Formula & Space group & System & experiment & Method & Remark & Result \\
\hline
Sr2ScNbO6 & C2/m & +1.2% shear strain between [001] and [010] & - & r2SCAN meta-GGA & - & mean distance to the nearest neighbour 2.106 Å; shortest distance from O to its first shell of neighbours 1.986 Å; longest distance from O to its first shell of neighbours 2.096 Å \\
Ba2TaS2Se2 & I4/mmm & - & - & HSE06 hybrid DFT & - & theoretical band gap 0.00 eV \\
Ta2WSnTe8 & P3m1 & - & - & vdW-DF3-opt2 & - & volume 27.6 Å³/atom \\
FeRuSc2 & P4/mmm & - & - & HSE06 hybrid DFT & - & theoretical band gap 0.00 eV \\
wurtzite AlAs & - & external pressure of 3 GPa & AlAs (F-43m) at ambient pressure: volume = 22.67 Å³/atom (diffraction) & HSE03 & - & volume 22.1 Å³/atom \\
Ga2In2ScN5 & R3m & - & - & HSE06 hybrid DFT & without LO-TO splitting & top optical phonon 715 cm-1 \\
CuZnCa4O6 & C2/m & - & - & DFT (PBEsol) & - & shear modulus (Hill average) 61.45 GPa; Young's modulus (Hill average) 157.2 GPa; largest spin moment on one atom 0.505 μB; Poisson's ratio (Hill average) 0.279; longitudinal speed of sound in a polycrystal 6.842 km/s; transverse speed of sound in a polycrystal 3.786 km/s \\
Ta2Si & I4/mcm & biaxial ε∥ = +2.4%, (110) plane & - & HSE06 hybrid DFT & without LO-TO splitting & top optical phonon 425 cm-1 \\
Ga3BP3Sb & P3m1 & - & - & TPSS & doubtful: it includes the strain energy of another functional's geometry & energy of formation 0.00 eV/atom \\
CoMo2Ti & Imm2 & - & - & DFT (PBEsol) & - & volume 14.1 Å³/atom \\
GaLi2F5 & P4/mmm & - & - & HSE06 hybrid DFT & - & theoretical band gap 7.31 eV \\
LiRbGeF6 & P312 & same cell size and shape as CsLiGeF6 & - & SOGGA11 & - & mean electronic relative permittivity 1.780; long-wavelength refractive index (mean over directions) 1.334; birefringence (extraordinary less ordinary index) -0.002 \\
Ir3CoTa2 & R-3m & - & - & MS-PBEl & - & energy of formation -0.31 eV/atom \\
HfGaZn & Imma & - & - & DFT (PBEsol) & - & energy of formation -0.40 eV/atom \\
Sn4AsI5 & C2/m & - & - & r2SCAN meta-GGA & - & energy of formation -0.49 eV/atom \\
AlGa3N3As & P3m1 & - & - & DFT (PBEsol) & - & volume 13.6 Å³/atom \\
Mn2Fe2Ni & I4mm & - & - & PBEsol+DMFT & - & largest lasting moment of a d shell in the paramagnet 3.601 μB; largest instantaneous moment of a d shell 3.743 μB \\
Ga3CaGe & Cm & - & - & mBEEF & doubtful: it includes the strain energy of another functional's geometry & energy of formation -0.31 eV/atom \\
Zn3TiSc2 & Cmmm & - & - & DFT (PBEsol) & - & volume 16.9 Å³/atom \\
Hf2B & R3m & - & - & HISS & - & theoretical band gap 0.00 eV \\
Al3In3N2As4 & P3m1 & - & - & MACE-MPA-0 (machine-learned potential) & - & lowest optical phonon at the zone centre (negative if imaginary) 25.70 cm⁻¹ \\
In5AsSb4 & R3m & - & - & AM05 & - & density of states within about 0.2 eV of the Fermi level 0.048 states/eV per atom \\
GaPdRuZr & I-4m2 & - & - & r2SCAN meta-GGA & - & energy of formation -0.67 eV/atom \\
InCuPdHf & F-43m & - & - & DFT (PBEsol) & - & phonon-limited resistivity at 300 K 25.6 μΩ cm \\
Zn2SrBaSiGe & P3m1 & - & - & r²SCAN+SOC & - & energy of formation -0.55 eV/atom \\
GaLiO2 & I-42d & - & GaLiO2 (Pna21): band gap = 5.2 eV & DD-r²SCANH & - & theoretical smallest direct gap 6.592 eV \\
Pt3Nb & P4/mmm & - & - & PET-OMAD-S (machine-learned potential) & - & shear modulus (Hill average) 91.61 GPa; Young's modulus (Hill average) 245.5 GPa; elastic constant C11 411.7 GPa; elastic constant C12 140.7 GPa; elastic constant C13 202.7 GPa; elastic constant C33 385.1 GPa \\
InLi2RbBr5Cl & P1 & - & - & r2SCAN meta-GGA & - & volume 32.1 Å³/atom \\
RbLiHgSe2 & I-4m2 & - & - & DFT (PBEsol) & doubtful & mean electronic relative permittivity 6.977; long-wavelength refractive index (mean over directions) 2.641 \\
K4Pd2S3O3 & Cm & - & - & HSE06 hybrid DFT & - & energy of formation -0.64 eV/atom \\
L10 AuCu & P4/mmm & +2% uniaxial strain along [100] & - & r2SCAN meta-GGA & doubtful & energy relative to the unstrained cell 0.701 meV/atom \\
SrBaGe4P4 & P2/m & - & - & LDA (VWN) & doubtful: it includes the strain energy of another functional's geometry & energy of mixing from SrGe2P2 and BaGe2P2 in the R-3m structure 2.918 meV/atom \\